DFT-HSE06 predicts that tin substituting for lead ($\mathrm{Sn_{Pb}}$) in Yb$_2$Au$_2$Pb in P4/mbm, No. 127 (1 in 6) has a ΔE$_{sub}$ of -0.11 eV.

DFT-r2SCAN predicts that a (001)-oriented surface of TiNb$_2$Ge$_6$ in C222, No. 21 (20.3 Å film) has a surface energy of 1.95 J/m^2.

DFT-r2SCAN predicts that a (11$\bar{2}$0)-oriented surface of CaYS$_2$ in P6$_3$/mmc, No. 194 (9.7 Å film) has a WF of 2.55 eV.

DFT (LDA) predicts that neutral antisite aluminum on the lanthanum sublattice ($\mathrm{Al_{La}}$) in LaMnAl$_3$ in Pm$\bar{3}$m, No. 221 (40-atom cell, from the pure elements) (remark: doubtful: it includes the strain energy of another functional's geometry) has an E$_f$ of 3.51 eV.

HSEsol gives Si substituting for C (site 1 of 2) in Hf8C4N in R-3m (1 in 8) a DOS within ~0.4 eV of E$_F$ of 0.291 states/eV per atom.

DFT-r2SCAN gives a neutral fluorine interstitial ($\mathrm{F_{i}}$) in Cd$_6$SSe$_3$Te$_2$ in Cm, No. 8 (24-atom cell) a theoretical largest gap near E$_F$ of 1.230 eV and a theoretical electronic gap between occupied and empty levels of 0.000 eV.

DFT-PBEsol gives a (10$\bar{1}$0)-oriented surface of Ti$_5$Co$_7$ in P$\bar{3}$m1, No. 164 (8.2 Å film) a mean nearest-neighbor separation of 2.384 Å, a film thickness t from the outermost nuclear positions of 6.981 Å and a minimum atomic pair distance r$_{min}$ of 2.205 Å.

DFT-PBEsol gives CoPtNi$_3$Al$_3$ in Amm2, No. 38 a cell volume per atom of 11.9 Å3/atom.

DFT-r2SCAN predicts that MgBe$_3$Po$_4$ in P$\bar{4}$3m, No. 215 has a formation enthalpy of -0.23 eV/atom.

PET-OMAD-S (machine-learned potential) gives palladium substituting for iridium ($\mathrm{Pd_{Ir}}$) (site 1 of 2) in BaIr in P6$_3$/mmc, No. 194 (1 in 16) a ΔE$_{sub}$ of -0.31 eV.

r2SCAN+SOC gives neutral antisite copper on the indium sublattice ($\mathrm{Cu_{In}}$) in CaCuIn in P31m, No. 157 (27-atom cell, from the pure elements) an E$_f$ of 1.18 eV.

mBEEF gives YCu$_4$AlGa in I$\bar{4}$m2, No. 119 a DOS within ~0.4 eV of E$_F$ of 0.330 states/eV per atom.

DFT-PBEsol gives indium substituting for tin ($\mathrm{In_{Sn}}$) in Sc$_3$Ir$_2$NiSn$_3$ in P$\bar{6}$2m, No. 189 (11.1% In) a DOS within ~0.4 eV of E$_F$ of 0.390 states/eV per atom.

r2SCAN+rVV10 gives barium nickel oxide (BaNiO2) in No. 63 a cell volume per atom of 15.4 Å3/atom. Experimentally, it has a volume of 15.58 Å³/atom (diffraction).

MS0 gives a neutral selenium vacancy ($\mathrm{V_{Se}}$) (site 3 of 4) in NaTi$_5$Se$_8$ in C2/m, No. 12 (28-atom cell, from the pure elements) (remark: doubtful: it includes the strain energy of another functional's geometry) an E$_f$ of 3.27 eV.

HSEsol gives Mg$_2$In$_2$La$_2$PtLi in P1, No. 1 (remark: doubtful: it includes the strain energy of another functional's geometry) an alloy formation enthalpy from the Amm2 parent compounds Mg$_4$La$_2$PtLi and In$_4$La$_2$PtLi of -50.67 meV per atom.

DFT-PBEsol predicts that BaPdIn in C2/m, No. 12 has a θ$_D$ from the mean sound velocity of 161.0 K.

DFT-PBEsol predicts that Bi2Sb2Te3 in R-3m has a formation enthalpy of -0.09 eV/atom.

DFT-HSE06 predicts that ordered Hf$_{0.5}$Zr$_{0.5}$Au in P4mm, No. 99 has a cell volume per atom of 19.6 Å3/atom.

DFT-HSE06 gives lanthanum orthoferrite (LaFeO$_3$) a DOS within ~0.4 eV of E$_F$ of 0.000 states/eV per atom and a largest local magnetic moment (spin contribution) of 4.188 μ_B. In the lab, it shows an ordered moment of 4.65 μB (for Fe, 43 K, neutron powder diffraction).

PET-OMat-S (machine-learned potential) predicts that the (010) surface of ZnAl3 in C2/m (4.2 Å film) has a surface energy of 0.91 J/m^2.

SOGGA predicts that a neutral platinum vacancy ($\mathrm{V_{Pt}}$) (site 5 of 5) in RuPt$_{14}$Pd in P4/mmm, No. 123 (32-atom cell, from the pure elements) (remark: doubtful: it includes the strain energy of another functional's geometry) has an E$_f$ of 1.67 eV.

DFT-PBEsol gives a (100)-oriented surface of MoPt$_4$ in I4/m, No. 87 (6.2 Å film) a DOS within ~0.2 eV of E$_F$ of 1.067 states/eV per atom.

DFT-HSE06 gives YCu$_4$Ga in Cmmm, No. 65 a DOS within ~0.4 eV of E$_F$ of 0.369 states/eV per atom.

DFT (LDA) gives a sheet of HfSHBr in R3m (2 layers) (remark: doubtful) an electron affinity (EA) of 6.12 eV.

DFT-PBEsol gives sulfur substituting for nitrogen ($\mathrm{S_{N}}$) (next to 3 Mo and 2 Zr) in ZrMoN$_2$ in P$\bar{6}$m2, No. 187 (1 in 16) a DOS within ~0.4 eV of E$_F$ of 0.470 states/eV per atom.

TM gives UIrGa$_5$ in P4/mmm, No. 123 a DOS within ~0.4 eV of E$_F$ of 0.750 states/eV per atom.

DFT-PBEsol predicts that neutral antisite tellurium on the zinc sublattice ($\mathrm{Te_{Zn}}$) (next to 3 Se and 1 Te) in ordered ZnSe$_{0.5}$Te$_{0.5}$ in P3m1, No. 156 (36-atom cell) has a theoretical largest gap near E$_F$ of 0.380 eV and a theoretical electronic gap between occupied and empty levels of 0.380 eV. Measurements on undoped ZnSe0.5Te0.5 (alloy, F-43m) find a band gap of 2.3 eV.

DFT-r2SCAN gives neutral antisite silver on the gold sublattice ($\mathrm{Ag_{Au}}$) in AuAgIn in I4mm, No. 107 (27-atom cell) a mean radial shift ⟨Δr⟩ of the defect's first neighbours (negative if inward) of 0.005 Å and a maximum host-atom displacement Δr$_{max}$ of 0.057 Å.

r2SCAN+rVV10 predicts that neutral antisite aluminum on the hafnium sublattice ($\mathrm{Al_{Hf}}$) in Hf$_2$PdNi$_3$Al$_2$ in P$\bar{4}$m2, No. 115 (32-atom cell, from the pure elements) has an E$_f$ of 0.43 eV.

DFT-HSE06 predicts that cobalt substituting for iridium ($\mathrm{Co_{Ir}}$) (site 2 of 2) in VCrIr$_6$ in P$\bar{6}$m2, No. 187 (1 in 18) has a DOS within ~0.4 eV of E$_F$ of 0.459 states/eV per atom.

PBEsol+DMFT gives NiSn$_4$ in P4/nbm, No. 125 a largest paramagnetic-state d-shell local moment at long times of 0.040 μ_B, a max. d-shell μ$_{inst}$ of 0.956 μ_B and a quasiparticle mass enhancement 1/Z of 1.074.